In experiments on Ca2Ta2O6F (Fd-3m), the volume is 12.86 Å³/atom (diffraction). At the DFT (PBEsol) level, Ca2Ta2O6F (Fd-3m) shows a volume per atom of 12.3 Å³/atom.

According to r2SCAN+rVV10, NdBi2 (Cmce) has a volume per atom of 31.6 Å³/atom.

According to r2SCAN meta-GGA, Ir2Pt6BeSi3 (Cmmm) has a bulk modulus B of 241 GPa.

At the r2SCAN meta-GGA level, MgCu6Zn5 (C2/m) shows a net magnetic moment μ of 0.00 μB per atom.

At the r2SCAN meta-GGA level, LiPdGa (P-3m1) shows a volume per atom of 14.0 Å³/atom.

At the r2SCAN+rVV10 level, VSbO3 (R-3) (remark: the magnetic order is undecided) shows a maximum local magnetic moment of 1.42 μ_B and a saturation magnetization of 0.00 T.

At the r2SCAN+DMFT at 600 K with a fixed double counting, paramagnetic, with an assumed rate for phonons level, Co7Ni (P-6m2) (double counting: fixed, bands: r2scan, kelvin: 600) shows a DMFT resistivity at 600 K of 33 μΩ·cm.

At the HSE06 hybrid DFT level, zinc-blende BSb shows a calculated minimum direct band gap of 3.58 eV, a calculated band gap in the presence of spin-orbit coupling of 1.11 eV, a ρ_calc of 6.17 g/cc and an energy relative to competing phases of 300 meV/atom.

At the Boltzmann equation in PET-MAD, on a structure that the potential relaxed and DFT didn't level, Pb3LaP3Se3S9 (R3c) (temperature: 300) shows an average lattice thermal conductivity at 300 K from the Boltzmann transport equation with a machine-learned potential of 0.45 W m⁻¹ K⁻¹, a lattice thermal conductivity along the most conductive direction at 300 K from the Boltzmann transport equation with a machine-learned potential of 0.49 W m⁻¹ K⁻¹, a lowest principal lattice thermal conductivity (LTC) at 300 K from a phonon BTE calculation with a machine learning potential (MLP) of 0.43 W m⁻¹ K⁻¹, a κ_L,max/κ_L,min at 300 K (MLIP, BTE) of 1.15, a mean lattice contribution to the thermal conductivity at 300 K with all elements monoisotopic (Boltzmann equation, machine-learnt potential) of 0.45 W m⁻¹ K⁻¹ and a MLIP-BTE average phonon linewidth normalized by frequency at 300 K of 4.20 %.

At the r2SCAN meta-GGA level, ZnGa2SnN4 (Pmn21) shows a modulus of elasticity in shear of 90 GPa and a Young's modulus of 229 GPa.

At the r2SCAN meta-GGA level, Zn6Ge5SiAs12 (I-4) shows a calculated band gap E_g of 0.55 eV.

At the r2SCAN+rVV10 level, the BaCu2(10-11) surface (P6/mmm) shows a γ_surf of 0.72 J m-2.

At the r2SCANh level, Ba3Nb5O14N (P4bm) shows a net magnetic moment μ of 0.00 μB per atom.

According to HSE06 hybrid DFT, Cu2Ga2Se3S (C2) has a volume per atom of 21.3 Å³/atom.

At the Boltzmann equation in PET-MAD, on a structure that the potential relaxed and DFT didn't level, LiTaO2 (P63/mmc) (temperature: 300) shows an average lattice thermal conductivity at 300 K from the Boltzmann transport equation with a machine-learned potential of 22.51 W m⁻¹ K⁻¹, a lattice thermal conductivity along the most conductive direction at 300 K from the Boltzmann transport equation with a machine-learned potential of 30.04 W m⁻¹ K⁻¹, a lowest principal lattice thermal conductivity (LTC) at 300 K from a phonon BTE calculation with a machine learning potential (MLP) of 7.45 W m⁻¹ K⁻¹, a κ_L,max/κ_L,min at 300 K (MLIP, BTE) of 4.03, a mean lattice contribution to the thermal conductivity at 300 K with all elements monoisotopic (Boltzmann equation, machine-learnt potential) of 22.59 W m⁻¹ K⁻¹ and a MLIP-BTE average phonon linewidth normalized by frequency at 300 K of 1.92 %.

According to r2SCAN meta-GGA, the Tc2GaAlGe2(1 0 2) surface (P4mm) (remark: may be polar) has a γ_surf of 2.07 J m-2.

At the r2SCAN meta-GGA level, K6Mg3H4F8 (I-4m2) shows a ρ_calc of 2.51 g/cc, an energy relative to competing phases of 21 meV/atom and a cohesion energy of 3.63 eV per atom.

At the r2SCANh level, Zn10Si9P16Te4 (I-4) shows a calculated minimum direct band gap of 1.85 eV, a calculated band gap in the presence of spin-orbit coupling of 1.74 eV, a ρ_calc of 3.99 g/cc and an energy relative to competing phases of 37 meV/atom.

At the r2SCAN+rVV10 level, CdTeSe (P213) shows a ρ_calc of 6.42 g/cc, an energy relative to competing phases of 101 meV/atom and a cohesion energy of 2.55 eV per atom.

According to r2SCAN meta-GGA, BaFe2N2 (C2/c) has a formation energy from the elements of -0.51 eV per atom.

At the HSE06 hybrid DFT level, BaCaInSbO6 (P21) shows a calculated band gap E_g of 3.44 eV.

At the r2SCAN meta-GGA level, BePd2S3 (P-4m2) (temperature: 300) shows a maximum directional lattice thermal conductivity at 300 K from the Boltzmann transport equation with r2SCAN of 39.22 W m⁻¹ K⁻¹, an isotope-pure κ_ph at T = 300 K, averaged over directions (BTE, r2SCAN) of 31.96 W m⁻¹ K⁻¹, a r2SCAN BTE 4ph share of heat-carrying phonon scattering at T = 300 K of 8.9 %, a thermal-conductivity-weighted median phonon mean free path at 300 K from r2SCAN BTE calculations of 107.0 nm, a lattice thermal conductivity along the a axis at 300 K from the Boltzmann transport equation with r2SCAN of 39.22 W m⁻¹ K⁻¹ and a κ_lat,b (300 K, BTE, r2SCAN) of 39.22 W m⁻¹ K⁻¹.

According to HSEsol, AgNiCoO4 (P21) has a calculated band gap E_g of 2.17 eV.

According to r2SCAN meta-GGA, the CsRbSiO3(1 1 -1) surface (C2/m) has an E_vac − E_VBM of 3.83 eV.

At the DFT (PBEsol) level, CaZn (Pm-3m) shows a net magnetic moment μ of 0.00 μB per atom.

At the r2SCAN meta-GGA level, CeBiNTe2 (P4/nmm) shows a ρ_calc of 7.18 g/cc, an energy relative to competing phases of 89 meV/atom and a cohesion energy of 4.06 eV per atom.

According to r2SCAN+rVV10, Ba2AgP (Fm-3m) has a formation energy from the elements of -0.78 eV per atom.

At the r2SCAN meta-GGA level, Sc14Ni3Ga3 (P42/nmc) shows a volume per atom of 20.4 Å³/atom.

At the r2SCAN+rVV10 level, Ag3Cd5Ga9Te20 (R3) shows a volume per atom of 31.0 Å³/atom.

According to r2SCAN meta-GGA, NH4Ga4F12 (I-43m) has a volume per atom of 11.3 Å³/atom.

At the r2SCAN meta-GGA level, Al4Ge3O12 (C2/m) shows a volume per atom of 9.7 Å³/atom.

According to HSE06 hybrid DFT, KTaO3 (Pm-3m) (carriers: electrons) has a minimum vertical CB to CB+1 spacing near the CBM (non-SOC HSE06, up to 5 eV) of 0.00 eV.